Computed values

| Crystal | Symmetry | expt. | Functional | Remark | Result |
|---|---|---|---|---|---|
| K2PdSe2 | No. 71 | - | GGA-PBE | - | volume per atom 28 Å3/atom |
| AuRa2Sb | No. 225 | - | HSE06 with spin-orbit coupling | - | SOC-included electronic gap at the HSE06 level 1.06 eV; E_inv (HSE06, negative for inverted bands) 1.48 eV |
| BN3U4 | No. 221 | - | r²SCAN | the magnetic order is undecided | maximum atomic magnetic moment μ_max 1.62 μB; net magnetization 0.00 T; modulus of the electron spin polarization P(E_F) 0.0 %; energy change from FM to the most stable non-FM ordering -1 meV per magnetic atom |
| kyawthuite (bismuth antimonate) | No. 15 | - | r²SCANh | - | computed bandgap energy 3.8 eV |
| CoRh3 | No. 194 | - | r²SCAN | - | magnetization M 1.0 Bohr magnetons per atom |
| F6HfSr | No. 163 | F6HfSr (P21/c): volume = 15.94 Å³/atom (293 K, diffraction) | HSE | - | volume per atom 21 Å3/atom |
| HfSe5 | No. 63 | - | r²SCAN+rVV10 | - | volume per atom 26 Å3/atom |
| LaPd3S4 | No. 223 | - | GGA-PBE | - | volume per atom 20 Å3/atom |